Formula; Symmetry; System; Theory; Remark; Result; measured
LiCaF3; Cmcm; -; HSE06@PBE; -; calculated minimum vertical band gap 8.782 eV; -
In5GaAl2N8; Cm; -1.2% biaxial strain in the (001) plane; HSE06@PBE; -; calculated E_gap 1.6 eV; -
4H-Ge; P63/mmc; -1.5% biaxial strain in the (10-10) plane; PBEsol; doubtful: the k-mesh, or the interpolation on it, may be too coarse; lowest zone-center optical phonon frequency (negative if imaginary) 44.82 cm-1; -
MgO (magnesia); P4/nmm; -; PBEsol+D3; -; formation enthalpy -2.3 eV/atom; MgO (fcc, Fm-3m): formation enthalpy -143.84 kcal/mol (298 K)
beta-silicon nitride; P6_3/m; started as P63; SevenNet-l3i5 (machine-learned potential); -; V/N 11 Å³ per atom; volume 10.40 Å³/atom (295 K, diffraction)
Ti2MoN3; I4/mmm; -; PBEsol; -; "a 2.995 Å; lattice parameter c 12.71 Å; theoretical density 6.808 g cm⁻³; average distance from each atom to its closest neighbor 2.100 Å; distance from nitrogen to the closest atom in its first coordination shell 2.096 Å; distance from N to its farthest first-shell neighbor 2.158 Å"; -
Pb3SnS4; P4/mmm; +2.4% biaxial strain in the (110) plane, other dimensions held; PBE0; -; calculated E_gap 1.0 eV; -
Li2Cu2TiS4; I-42m; -; PBE; -; V/N 18 Å³ per atom; -
ordered Si1.5Ge0.5C; P3m1; -; GFN1-xTB (tight binding); doubtful: it relaxed to a cell whose proportions differ from the given one's by over 8%; V/N 15 Å³ per atom; -
cubic perovskite KMnF3; Pm-3m; -; PBE; -; "a 4.234 Å; theoretical density 3.303 g cm⁻³; average distance from each atom to its closest neighbor 2.293 Å"; a = 4.184 Å (293 K, diffraction), density 3.395 g/cm³ (perovskite, pycnometry)
ordered Hf0.5Zr0.25Ti0.25O2; P-42m; +2.4% biaxial strain in the (001) plane, other dimensions held; HSEsol; -; calculated minimum vertical band gap 5.013 eV; -
Hf2Nb3; Fmmm; -; PBE; -; distance from Nb to its farthest first-shell neighbor 3.476 Å; -
corundum-type chromium(III) oxide; -; +3.6% shear strain between [11-20] and [1-100]; LDA; -; calculated minimum vertical band gap 0.763 eV; Cr2O3 (corundum, R-3c): smallest direct gap 3.2 eV (film, 300 K, UV-Vis-IR absorption)
antiperovskite ZnCNi3; -; -; LAK; -; calculated E_gap 0.0 eV; -
trigonal GST-147; -; -; rev-vdW-DF2; -; "a 4.304 Å; lattice parameter c 23.65 Å; theoretical density 6.358 g cm⁻³; average distance from each atom to its closest neighbor 3.033 Å; distance from antimony to the closest atom in its first coordination shell 3.024 Å; distance from Sb to its farthest first-shell neighbor 3.192 Å"; a = 4.21, c = 23.65 Å (hexagonal), density 6.503 g/cm³ (trigonal, calculated from lattice parameters)
Ge2Si3C3Sn2; P3m1; -; rev-vdW-DF2; -; formation enthalpy 0.3 eV/atom; -
MnCr4O7; Cc; -; PBE+U; -; V/N 11 Å³ per atom; -
YSc2Al3N6; C2/m; -2% biaxial strain in the (001) plane; PET-OMAD-S (machine-learned potential); -; "energy relative to the unstrained structure 12.48 meV/atom; mean in-plane stress σ_∥ (positive = tensile) -9.998 GPa"; -
CrCoBr4; Cmmm; -; PBEsol; -; formation enthalpy -0.6 eV/atom; -
BaYAs; I4/mmm; -2% biaxial strain in the (110) plane; PET-OMAD-S (machine-learned potential); -; "energy relative to the unstrained structure 10.47 meV/atom; mean in-plane stress σ_∥ (positive = tensile) -3.122 GPa"; -
ordered Sn0.5Ge0.5N; I-42d; at 3 GPa; PBE; -; V/N 14 Å³ per atom; -
L12 MnNi3; Pm-3m; -0.5% biaxial strain in the (111) plane; MEAM (force field); -; V/N 11 Å³ per atom; unstrained MnNi3 (Pm-3m): volume 11.60 Å³/atom (diffraction)
LuNbO4 (lutetium niobate); Pmc2_1; -; PBE; -; calculated E_gap 2.9 eV; -
Pb3MgNb2O9 (PMN); P-3m1; -; r2SCAN; -; lowest zone-center optical phonon frequency (negative if imaginary) -104.7 cm-1; -
TiNbVSi6; P2; -; PET-OMat-S (machine-learned potential); -; incompressibility 160 GPa; -
Ag3In3BiSb; Pm; -; r2SCAN; -; "theoretical density 8.391 g cm⁻³; average distance from each atom to its closest neighbor 2.839 Å; a 5.694 Å; length of lattice vector b 4.485 Å; lattice parameter c 7.760 Å; conventional-cell β 94.22 degrees"; -
HgPtF6; R-3m; on the lattice of PbPtF6; PBE0@PBE; -; calculated E_gap 2.7 eV; -
Nb2O5 (niobium(V) oxide); P2_1/m; +2.4% uniaxial strain along [100]; PBE+D3(BJ); -; "energy relative to the unstrained structure 3.163 meV/atom; uniaxial stress σ (positive in tension) 3.394 GPa"; -
Mg5ZnSe6; Cmmm; -; PBEsol; doubtful; conduction-band effective mass 0.20 m_e; -
ordered In0.5Al0.5Sb; R3m; -; LDA; -; calculated E_gap 0.5 eV; -
NaMgSb; P4/nmm; -3.6% biaxial strain in the (001) plane; PBE+D2; -; calculated minimum vertical band gap 1.145 eV; -
ordered Ga0.75Al0.25N; P-43m; -2% biaxial strain in the (001) plane; PBEsol; -; "lowest zone-center optical phonon frequency (negative if imaginary) 189.0 cm-1; relative permittivity ε_r (electronic contribution, averaged over directions) 5.444; polarization-averaged long-wavelength refractive index 2.333; linear birefringence (e-ray index minus o-ray index) 0.013"; -